First-principles data

HSE06@PBE gives the (001) face of Ba2HfO4 (barium hafnium oxide) in I4/mmm, no. 139 (13.6 Å film) a calculated minimum direct band gap of 4.216 eV.
PBE+D3 gives a C-for-N substitution (next to 3 Al and 1 In) in AlInN2 (aluminum indium nitride) in R3m, no. 160 (7.14% C) a calculated maximum bandgap in the neighbourhood of the Fermi energy of 1.195 eV and a calculated gap between the highest occupied and lowest unoccupied levels of 0.000 eV. In experiments on Al0.5In0.5N (alloy, wurtzite, P63mc), the optical gap is 2.56 eV (film, sputtered on sapphire, degenerate n-type 10^20-10^21 cm-3, Burstein-Moss shifted).
WC gives LiAsSe2 in C2/m, no. 12 a calculated gap between the highest occupied and lowest unoccupied levels of 0.158 eV.
PBE predicts that HfTa2ZrSi4 in Pmm2 has a mean density of states in a window of roughly ±0.4 eV centred on E_F of 0.493 states/eV per atom.
HSE06@PBE gives the (10-10) surface of 2H-SiC in P63mc (10.7 Å film, hydrogen-capped) a calculated minimum direct band gap of 4.035 eV. When bulk SiC (3C, F-43m) is measured, the smallest direct gap is 6.0 eV (298 K).
PBE gives ilmenite-type LiTaO3 in R-3 an incompressibility of 84 GPa. When LiTaO3 (R3c) is measured, the bulk modulus is 125.9 GPa (single crystal, 298 K, constant E, Reuss value from measured single-crystal elastic constants).
PBEsol gives a (11-20) film of CrB2 (about 7 Å thick) a cell length a of 2.932 Å, a cell parameter along the b axis of 5.120 Å, an average distance from each atom to its closest neighbor of 1.865 Å and a thickness d from the bottommost to the topmost atom of 6.069 Å.
vdW-DF-C09 predicts that a two-dimensional crystal of FeVS2Te2 in Cm, no. 8 (2 layers) has a magnetization M of 0.15 μB per atom.
r2SCAN gives a neutral As-site vacancy (site 4 of 4) in In3As2Sb in Pm, no. 6 (24-atom cell, from the pure elements) a formation enthalpy of 2.58 eV.
SevenNet-l3i5 (machine-learned potential) predicts that PbSO3 in P21/m, no. 11 has an E_f of -1.30 eV/atom. As measured, PbSO3 (phase not stated) has a formation enthalpy of -669.9 kJ/mol, or -1.389 eV/atom (298 K).
PBEsol0 gives neutral interstitial Ti in TiSn2S4Se2 in P3m1, no. 156 (36-atom cell) (remark: doubtful) a calculated gap between the highest occupied and lowest unoccupied levels of 0.000 eV, a total spin magnetic moment of the cell of 0.500 Bohr magnetons and a highest spin magnetic moment among all atomic sites of 0.138 Bohr magnetons.
PBEsol gives Li4NH in I41/a, no. 88 a cell length a of 4.811 Å, a unit-cell edge length c of 9.819 Å, a D_calc of 1.250 g/cc, an average distance from each atom to its closest neighbor of 1.925 Å and an average distance from N to its 8 nearest neighbors of 2.034 Å. Experiment gives it a = 4.877, c = 9.877 Å (293 K, diffraction).
PBE predicts that the (100) face of ScGaO3 (scandium gallium oxide) in C2/m, no. 12 (6.3 Å film) has an electron affinity of 3.06 eV.
RPBE predicts that the (010) face of intermetallic Ta2WMo2 in Cm, no. 8 (9.1 Å film) (remark: doubtful: it includes the strain energy of another functional's geometry) has a surface energy of 2.79 J/m².
PBE predicts that a (010)-oriented film of YScInN3 (yttrium scandium indium nitride) (about 7 Å thick (on the ordered crystal's own axes)) has a calculated minimum direct band gap of 1.374 eV.
MACE-MPA-0 (machine-learned potential) predicts that the (10-10) surface of Hg3Zn2CdS3Se3 in P31m (12.4 Å film) has a surface energy of 0.18 J/m².
PBE+D3(BJ) gives a Si-for-P substitution (next to 4 Ga) in Ga3AlP4 (gallium aluminum phosphide) in P-4m2, no. 115 (1 in 16) (remark: doubtful) a total spin magnetic moment of the cell of 0.246 Bohr magnetons and a highest spin magnetic moment among all atomic sites of 0.038 Bohr magnetons.
PBEsol gives the (110) face of zinc-blende CuCl in F-43m, no. 216 (7.5 Å film) a calculated band-gap energy of 1.41 eV. Measurements on bulk CuCl (F-43m) find a band gap of 3.4 eV (4 K).
PBEsol gives a neutral Ga vacancy (site 1 of 3) in Ga3AlO6 in Cm (30-atom cell) a calculated maximum bandgap in the neighbourhood of the Fermi energy of 2.747 eV and a calculated gap between the highest occupied and lowest unoccupied levels of 0.000 eV. Measurements on Al0.5Ga1.5O3 (alloy, monoclinic beta, C2/m) find a band gap of 5.15 eV (film, XPS energy loss onset).
MACE-MPA-0+D3(BJ) (machine-learned potential) gives Al4AsP3 in P-43m, no. 215 an E_f of -0.54 eV/atom.
PBEsol predicts that wurtzite BeTe in P63mc, no. 186 has a cell length a of 3.948 Å and a unit-cell edge length c of 6.520 Å.
LDA gives a two-dimensional crystal of GeH in P-3m1, no. 164 (2 layers) an effective mass of electrons of 0.05 m_e.
r2SCAN predicts that a Ge-for-Al substitution (next to 8 Al, 1 Nb and 3 Ti) in intermetallic TiNbAl6 in C2/m, no. 12 (1 in 18) has a mean density of states in a window of roughly ±0.4 eV centred on E_F of 0.255 states/eV per atom.
LDA gives Cs3Rb5O4 (cesium rubidium oxide) in Cm, no. 8 a harmonic average of the effective mass of holes over crystal directions of 2.049 m_e.
PBEsol predicts that cubic InP in F-43m, no. 216 (remark: doubtful) has a static dielectric constant of 15.8. Experiment gives InP (F-43m) a static permittivity of 12.5 (300 K, semi-insulating, microwave transmission interference).
LDA predicts that a sheet of Hg2PBr in R3m (1 layer) (remark: doubtful) has a WF of 5.16 eV.
LDA predicts that a Sn-for-In substitution (next to 1 In and 3 Te) in In2TeSe in P63mc, no. 186 (1 in 16) (remark: doubtful: it includes the strain energy of another functional's geometry) has a substitution energy of 0.83 eV.
r2SCAN gives Mn3Ni6InGa2 in P-3m1 a mean density of states in a window of roughly ±0.4 eV centred on E_F of 0.567 states/eV per atom, a spin polarisation near the Fermi level of -37.66 % and a highest spin magnetic moment among all atomic sites of 3.746 Bohr magnetons.
PBE+D3(BJ) gives trigonal Se in P3221, no. 154 a cell length a of 4.040 Å, a unit-cell edge length c of 5.135 Å, a D_calc of 5.420 g/cc, an average distance from each atom to its closest neighbor of 2.445 Å and an average distance from Se to its 2 nearest neighbors of 2.445 Å. In experiments on Se (P3221), a = 4.36, c = 4.96 Å (γ) and the density is 4.81 g/cm³ (hexagonal chains, 298 K).
MACE-MPA-0 (machine-learned potential) predicts that the (11-20) face of NiSi2 (nickel silicide) in P-3m1, no. 164 (4.3 Å film) has a surface energy of 1.14 J/m².
PBE predicts that a neutral H interstitial in Y2O3 in R-3c (30-atom cell, O-rich) has a formation enthalpy of 2.36 eV.
MACE-MPA-0 (machine-learned potential) predicts that a neutral Ge vacancy in SiGeO4 in Cmmm (under -2.25% of biaxial strain in the (001) plane ({001} on the underlying tetragonal axes), 24-atom cell, from the pure elements) has a formation enthalpy of 10.23 eV.